DFT results

With DFT (PBEsol), we obtain for MgZnSeS (P1) (+2.4% (001) biaxial strain) a strain energy per atom of 6.858 meV atom⁻¹ and a mean in-plane stress σ<sub>∥</sub> (positive = tensile) of 2.081 GPa.
With rVV10, we obtain for TlVF6 (R-3m) (on the lattice of TlTaF6) a calculated VBM–CBM gap of 2.27 eV.
Calculations on In<sub>2</sub>AlGaTe<sub>2</sub>Se<sub>2</sub> (P1) with hybrid DFT (HSE06) yield an average bond length from Te to its 2 closest atoms of 2.630 angstrom.
Calculations on Rh4ZnGe2 (P4/mmm) with DFT (PBEsol) yield a mean atomic volume of 14.1 Å³/atom.
Calculations on Ca<sub>2</sub>SeH<sub>2</sub> (I4/mmm) with DFT (PBEsol) yield a θ<sub>D</sub>^el of 394.0 K.
With HSEsol, we obtain for SrCaZn (P4/nmm) a min. optical phonon freq. at Γ (imag. as negative) of 64.40 cm-1.
Calculations on cubic antiperovskite La<sub>3</sub>AlC (constrained to the La<sub>3</sub>AlO lattice) with DFT (PBEsol) yield a DOS within ~0.2 eV of E<sub>F</sub> of 0.789 states/eV per atom.
With AM05, we obtain for Cd<sub>5</sub>HgZn<sub>2</sub>Te<sub>8</sub> (P3m1) an average electron effective mass of 0.04 m_e.
Calculations on LaPbO<sub>2</sub>Br (I4mm) (+2% biaxial (001) strain at constant perpendicular cell length) with r2SCANh yield a calculated VBM–CBM gap of 3.89 eV.
Calculations on Y<sub>2</sub>AgSn (Amm2) with DFT (r2SCAN) yield a mean atomic volume of 26.6 Å³/atom.
Calculations on HgGeS (P3m1) (+1.2% biaxial strain in the (0001) plane) with DFT-LDA (remark: doubtful: it relaxed to a cell whose proportions differ from the given one's by over 8%) yield a calculated VBM–CBM gap of 0.00 eV.
Calculations on Y<sub>2</sub>OS<sub>2</sub> (Cmc2<sub>1</sub>) with r2SCAN+D3(BJ) yield a min. optical phonon freq. at Γ (imag. as negative) of 107.8 cm-1.
Calculations on MgCd<sub>2</sub>SeTe<sub>2</sub> (Imm2) with hybrid DFT (HSE06) yield a calculated VBM–CBM gap of 1.90 eV.
Calculations on Y4PSb3 (Cmmm) with LDA+U yield a DOS within ~0.2 eV of E<sub>F</sub> of 0.154 states/eV per atom.
With DFT-LDA, we obtain for OsAlO4 (P21/c) (remark: doubtful: it includes the strain energy of another functional's geometry) a formation enthalpy of -2.20 eV/atom.
With hybrid DFT (HSE06), we obtain for IrIn<sub>6</sub> (P4/mmm) (-3% (110) biaxial strain) a DOS within ~0.2 eV of E<sub>F</sub> of 0.413 states/eV per atom and a mean in-plane stress σ<sub>∥</sub> (positive = tensile) of -3.178 GPa.
Calculations on Rb<sub>2</sub>CsTcO<sub>4</sub> (I-4) with r2SCAN+D3(BJ) yield a mean atomic volume of 21.9 Å³/atom.
With PET-OMAD-S+D3(BJ) (machine-learned potential), we obtain for rock-salt NaBr (Fm-3m) (-1% uniaxial strain along [110]) a strain energy per atom of 0.234 meV atom⁻¹ and a uniaxial stress (tension positive) of -0.307 GPa.
With rSCAN, we obtain for VGe2 (I4/mmm) a formation enthalpy of -0.09 eV/atom.
Calculations on InAu<sub>2</sub>Bi (Pmmn) with AM05 yield a calculated VBM–CBM gap of 0.00 eV.
Calculations on wurtzite cadmium(II) telluride (P6<sub>3</sub>mc) ([0001] axis strained uniaxially by -0.5%) with DFT (PBEsol) (remark: without LO-TO splitting) yield an ω<sub>max</sub>(Γ) of 146 cm-1. In experiments on unstrained CdTe (F-43m), the highest zone-centre phonon is 141 cm⁻¹ (Raman scattering).
Calculations on Sn<sub>2</sub>PbGeSe<sub>2</sub>Te<sub>2</sub> (Pm) (-0.8% (001) biaxial strain) with r2SCAN+rVV10 yield a calculated direct band gap of 0.485 eV.
With RPA@r2SCAN, we obtain for V<sub>2</sub>CSn MAX phase (P6<sub>3</sub>/mmc) a formation enthalpy of -0.40 eV/atom.
With DFT (r2SCAN), we obtain for ordered In<sub>0.5</sub>Al<sub>1.5</sub>O<sub>3</sub> (R-3) (remark: without LO-TO splitting) an ω<sub>max</sub>(Γ) of 731 cm-1.
With DFT (PBEsol), we obtain for HfPd<sub>2</sub>Cu (I4/mmm) a min. optical phonon freq. at Γ (imag. as negative) of 139.3 cm-1, a phonon resistivity ρ<sub>ph</sub> perpendicular to c at room temperature of 10.79 μΩ-cm, a ρ<sub>ph</sub>(300 K) along c of 8.516 μΩ-cm, a dimensionless electron–phonon coupling λ<sub>el</sub>-ph of 0.173 and a mean free path l<sub>e</sub> of conduction electrons at room temperature of 14.36 nm.
Calculations on ordered GaTe<sub>0.25</sub>S<sub>0.75</sub> (P3m1) (-2.25% biaxial (0001) strain at constant perpendicular cell length) with r2SCAN+D3(BJ) (remark: doubtful) yield a min. optical phonon freq. at Γ (imag. as negative) of 22.38 cm-1.
Calculations on manganese aluminum (MnAl) (P4/mmm) (at p = 15 GPa) with MACE-MPA-0 (machine-learned potential) yield a mean atomic volume of 11.8 Å³/atom.
With DFT (PBEsol), we obtain for Cd<sub>2</sub>Zn<sub>3</sub>Al (R-3m) a mean atomic volume of 17.3 Å³/atom.
Calculations on WAu<sub>3</sub> (Pmmm) with optB86b-vdW yield a DOS within ~0.2 eV of E<sub>F</sub> of 0.595 states/eV per atom and a mean Fermi speed of 4.456 10⁵ m/s.
With DFT (r2SCAN), we obtain for RaMgPH (P3m1) (+1% biaxial strain in the (0001) plane) a strain component in the direction normal to (0001) of -0.914 %.
Calculations on Sr<sub>2</sub>ZnGe<sub>3</sub> (Cm) with HSE03 yield a calculated VBM–CBM gap of 0.00 eV.
With DFT (PBEsol), we obtain for lithium calcium borate (LiCaBO<sub>3</sub>) (P-1) a min. optical phonon freq. at Γ (imag. as negative) of 108.8 cm-1, a direction-averaged optical dielectric constant of 2.917 and a static refractive index n(0) averaged over directions of 1.708.